Formula & Symmetry & System & Functional & Remark & Ionization energy [eV] & experiment \\
\hline
Janus PtSSe & - & atomically thin sheet, 1-layer-thick film & LDA & doubtful & 5.56 & - \\
ordered Hf$_{0.5}$Zr$_{0.5}$Se$_2$ & C2/m & atomically thin sheet, 1-layer-thick film & r2SCAN+rVV10 & - & 5.84 & - \\
(100)-oriented ordered CdS$_{0.4}$Se$_{0.4}$Te$_{0.2}$ surface & I$\bar{4}$m2 & t$_{film}$ = 4.3 Å & PBEsol & - & 5.38 & - \\
PtS$_2$Se$_2$Zr & Pm & atomically thin sheet, number of layers: 2 & r2SCAN+D3(BJ) & doubtful & 6.13 & - \\
Al5P2As3 & R3m & (11-20) surface, 7.9 Å film & PBEsol & - & 5.52 & - \\
BiSb$_3$Te$_6$ & Cm & atomically thin sheet, number of layers: 2 & r2SCAN+rVV10 & - & 4.51 & - \\
BAs (boron monoarsenide) & P6$_3$/mmc & atomically thin sheet, number of layers: 2 & HSE06 & - & 5.24 & - \\
SnO (tin(II) oxide) & Pmn2$_1$ & atomically thin sheet, number of layers: 2 & r2SCAN+rVV10 & - & 5.49 & SnO (P4/nmm): ionisation energy = 4.65 eV (film, p-type, measured in air, photoelectron spectroscopy in air) \\
ordered InSe$_{0.5}$S$_{0.5}$ & R3m & atomically thin sheet, 1-layer-thick film & HSE06@PBE & doubtful & 6.80 & - \\
(10$\bar{1}$0)-oriented wurtzite indium monoarsenide surface & P6$_3$mc & t$_{film}$ = 7.4 Å & PBEsol & - & 4.92 & InAs (F-43m): ionisation energy = 5.3 eV (photoemission threshold) \\
MgZnSe2 & P3m1 & (11-20) surface, 10.2 Å film & HSE06@PBE & - & 6.61 & - \\
(010)-oriented PbS$_2$Sn surface & Amm2 & t$_{film}$ = 10.3 Å & HSE06@PBE & - & 5.23 & - \\
MgZn5O6 & P31m & (10-10) surface, 4.9 Å film & PBEsol & - & 6.21 & - \\
(010)-oriented Ge$_2$N$_2$O surface & Cmc2$_1$ & t$_{film}$ = 11.7 Å & HSE06@PBE & - & 7.51 & - \\
GaAlSbAs & R3m & (11-20) surface, 8.3 Å film & r²SCAN & - & 5.15 & - \\
Sb$_2$Se$_3$ (diantimony triselenide) & Pnma & atomically thin sheet, number of layers: 2 & rev-vdW-DF2 & - & 5.15 & Sb2Se3 (orthorhombic, Pbnm setting, Pnma): ionisation energy = 5.13 eV ((100) face, XPS valence band edge and secondary electron cut-off) \\
(001)-oriented cotunnite-type barium dibromide surface & - & t$_{film}$ = 9.9 Å & PBEsol & - & 6.52 & - \\
(11$\bar{2}$0)-oriented PbSSeSn surface & R3m & t$_{film}$ = 12.8 Å & PBE & - & 4.52 & - \\
(100)-oriented GeO$_4$Zr surface & Cmmm & t$_{film}$ = 13.1 Å & HSE06@PBE & - & 8.98 & - \\
GaP (gallium monophosphide) & R$\bar{3}$m & (0001) surface plane, t$_{film}$ = 6.4 Å & PBEsol+SOC & - & 4.94 & GaP (F-43m): ionisation energy = 5.86 eV \\
MgCdS2 & R3m & (11-20) surface, 8.1 Å film & r2SCAN+D4 & - & 6.54 & - \\
ordered GaTe$_{0.5}$Se$_{0.5}$ & - & atomically thin sheet & PBE+D3 & doubtful & 5.59 & - \\
(111)-oriented antifluorite dipotassium monosulfide surface & - & t$_{film}$ = 4.2 Å & r²SCAN & - & 3.24 & - \\
(010)-oriented monoclinic lithium metaborate surface & - & t$_{film}$ = 6.6 Å & HSE06@PBE & - & 7.75 & - \\
RbPb2AsBr2 & P-6m2 & (11-20) surface, 8.6 Å film & optB88-vdW & - & 4.04 & - \\
(100)-oriented CCsNO surface & Pnma & t$_{film}$ = 11.7 Å & PBEsol & - & 5.85 & - \\
(010)-oriented Au$_2$BaO$_4$Pb surface & C2/m & t$_{film}$ = 3.8 Å & PBE & - & 5.42 & - \\
CaH4CdO4 & P2/m & sheet, 3 layers & PBE+D3(BJ) & - & 4.55 & - \\
(100)-oriented ordered AlP$_{0.8}$As$_{0.2}$ surface & I$\bar{4}$ & t$_{film}$ = 17.4 Å & SCAN & - & 5.35 & - \\
(001)-oriented cubic ClCsO$_4$ surface & F$\bar{4}$3m & t$_{film}$ = 8.1 Å & PBE0@PBE & - & 8.80 & - \\
(11$\bar{2}$0)-oriented ordered Cd$_{0.5}$Zn$_{0.5}$Se$_{0.5}$Te$_{0.5}$ surface & R3m & t$_{film}$ = 6.5 Å & PBEsol & - & 5.43 & - \\
(100)-oriented α-cristobalite silicon(IV) oxide surface & - & t$_{film}$ = 5.1 Å & PBE0@PBE & - & 10.30 & SiO2 (amorphous): ionisation energy = 9.4 eV \\